KO$_{4}$Cl (F$\bar{4}$3m) was studied in PET-OMat-S (machine-learned potential), where its V/N equals 18.6 Å^3/atom. In the lab, it shows a volume of 17.37 Å³/atom (diffraction).

GdFeO3-type SRO ((100) biaxial strain, ε = -1.2%) was studied in DFT (r2SCAN), where its V/N equals 12.0 Å^3/atom. When unstrained SrRuO3 (Pnma) is measured, the volume is 12.08 Å³/atom (diffraction).